First-principles data

| Compound | Symmetry | Method | Cell volume per atom [Å³ per atom] | measured |
|---|---|---|---|---|
| CrMnFeSi | F-43m | r2SCAN | 11 | - |
| Ta₂NiTe₅ | Cmcm | r²SCAN+rVV10 | 27 | - |
| Ba₂BiS₃ | Immm | r²SCAN+rVV10 | 30 | - |
| Pu₃TeCl₇ | P3m1 | r²SCAN+rVV10 | 35 | - |
| Co₅Ni₄ | I4/mmm | r2SCAN | 11 | - |
| iron mononitride | F-43m | r2SCAN | 11 | volume = 9.99 Å³/atom (diffraction) |
| HfAu | P4/nmm | r2SCAN | 19 | - |
| Ca4Cd3In | I4/mmm | r2SCAN | 28 | - |
| La₃FeIn | Pm-3m | r2SCAN | 29 | - |
| Zr₂Pd₂Sn | P4/mbm | r2SCAN | 19 | - |
| CuMg(SO₄)₂ | P2₁/c | r²SCAN+U | 12 | - |
| SrCaGa₄O₈ | Imm2 | r2SCAN | 14 | - |
| Li3PmTb2S6 | C2/m | r2SCAN | 21 | - |
| MnCo3Sb12 | R-3 | r2SCAN | 24 | - |
| WFeSi | Pnma | r2SCAN | 13 | - |
| Pm₆UO₁₂ | R-3 | r2SCAN | 15 | - |
| Cs₃AgSn₂Cl₉ | P-3m1 | r²SCAN+rVV10 | 30 | - |
| BaPtAu₃ | P6₃/mmc | r2SCAN | 23 | - |
| Ba₅SrMg₆ | Immm | r2SCAN | 41 | - |
| Ba₂Ag₄Ga₃Sn | P-4m2 | r2SCAN | 24 | - |
| SrMg₄Si₃ | P4/mmm | r2SCAN | 22 | - |
| Ta₅Ru₆Sb | Immm | r2SCAN | 16 | - |
| Y₆Rh₅Cu | Cmmm | r2SCAN | 20 | - |
| IrOF₂ | Pca2₁ | r²SCAN+rVV10 | 11 | - |